HSE06 predicts that monoclinic Co₃NiF₄Br₄ (space group Cm, monoclinic) has a magnetic moment of 0.92 μB per atom.
PET-MAD-S 1.6 (machine-learned potential) gives tetragonal LiCu₂BiS₄ (space group I-42m, tetragonal) a GH of 17.60 GPa, a Young's modulus (Voigt–Reuss–Hill average) of 47.54 GPa, a C11 of 66.65 GPa, a C12 of 42.50 GPa, a C13 of 46.69 GPa and a C33 of 75.11 GPa.
GAM predicts that orthorhombic ordered Ti₀.₂₅Hf₀.₇₅B (space group Pmm2, orthorhombic) has a computed band-gap energy of 0.00 eV.
r²SCAN predicts that orthorhombic Bi₂Te₂Se (space group Immm, orthorhombic) has a volume per atom of 34.7 Å³/atom.
OFR2 gives elpasolite Cs₂KCuF₆ a magnetic moment of 0.20 μB per atom.
LDA gives tetragonal NbPt₂ (space group I4/mmm, tetragonal) a volume per atom of 15.6 Å³/atom. Experimentally, NbPt2 (Immm) has a volume of 15.60 Å³/atom (diffraction).
r²SCAN predicts that CsYCdCl6 (space group P312) has a volume per atom of 35.5 Å³/atom.
HSE12 predicts that cubic SnSTe (space group F-43m, cubic) has a volume per atom of 28.9 Å³/atom.
r²SCAN gives Cd3Se2S (space group Cmc21) an average lattice thermal conductivity at 300 K of 7.196 W m-1 K-1 and a κl,avg (300 K, no isotope scattering) of 7.367 W m-1 K-1.
B1WC gives orthorhombic Mg₃MoP₄ (space group Pmn2₁, orthorhombic) (uniaxial strain ε = +0.5% along [100]) a computed lowest direct band-gap energy E_dir of 1.658 eV.
MACE-MPA-0+D3(BJ) (machine-learned potential) gives monoclinic Mg₂Ge₂PBiAs₂ (space group C2, monoclinic) a GH of 13.14 GPa, a Young's modulus (Voigt–Reuss–Hill average) of 36.45 GPa, an ω_max(Γ) of the simulation cell of 357.0 1/cm, a Poisson's ratio (Voigt–Reuss–Hill average) of 0.387, a polycrystalline longitudinal sound velocity of 3.874 km s⁻¹ and an aggregate shear-wave velocity VS of 1.664 km s⁻¹.
LDA predicts that orthorhombic ZrGeO₄ (space group Cmmm, orthorhombic) (remark: doubtful: it includes the strain energy of another functional's geometry) has an E_form of -2.86 eV/atom.
r²SCAN gives tetragonal Gd₂YAg₂Al (space group I4mm, tetragonal) a volume per atom of 24.1 Å³/atom.
r²SCAN gives Sr6ZrO8 (space group Fm-3m) (remark: without LO-TO splitting) a highest optical phonon frequency at Γ of 570 1/cm.
r²SCAN predicts that monoclinic V₂Pd₈NiRu (space group C2/m, monoclinic) (uniaxial strain ε = +0.8% along [010]) has a D(E) averaged from about 0.4 eV below to about 0.4 eV above EF of 1.056 states/eV per atom, a strain energy of 0.485 meV atom⁻¹ and a σ_uniaxial (tensile > 0) of 1.407 GPa.
PET-OMat-S (machine-learned potential) gives Ca4N2ClI (space group P-6m2) (-1% uniaxial strain along [11-20]) a volume per atom of 21.1 Å³/atom.
HSE06 predicts that rhombohedral Cs₂K₂ZnAs₂ (space group R-3m, rhombohedral) has a lowest Γ-point phonon frequency excluding acoustic modes (imaginary reported as negative) of 32.75 1/cm.
r²SCAN predicts that tetragonal Au₂In₂BiSb (space group P-4m2, tetragonal) (+2% (001) biaxial strain) has a (001) out-of-plane strain of -2.266 %.
SevenNet-l3i5+D3(BJ) (machine-learned potential) gives monoclinic CdSbO₂F (space group P2₁/m, monoclinic) (+0.5% (100) biaxial strain) (remark: without LO-TO splitting) a highest optical phonon frequency at Γ of 634 1/cm.
r²SCAN gives Pb2SnS2Te (space group P-3m1) (remark: doubtful) an electron band mass of 0.14 m₀.
r²SCAN+D3(BJ) gives monoclinic ordered Nb₂CSe₀.₅S₀.₅Te (space group Cm, monoclinic) a D(E) averaged from about 0.4 eV below to about 0.4 eV above EF of 0.238 states/eV per atom, an ω_max(Γ) of the simulation cell of 597.0 1/cm and a mixing energy relative to Nb₂CSTe and Nb₂CSeTe in the P3m1 structure of 0.546 meV atom⁻¹.
rigid-ion Morse (force field) predicts that trigonal Zn₂SiO₄ (space group P-3m1, trigonal) (remark: without LO-TO splitting) has a highest optical phonon frequency at Γ of 897 1/cm.
PET-OMat-S (machine-learned potential) gives rhombohedral SnHg₂ZnTe₄ (space group R3m, rhombohedral) a volume per atom of 37.2 Å³/atom.
rVV10 predicts that tetragonal MgCu₄P₂ (space group P4₂/mnm, tetragonal) (remark: doubtful: it includes the strain energy of another functional's geometry) has an E_form of -0.15 eV/atom.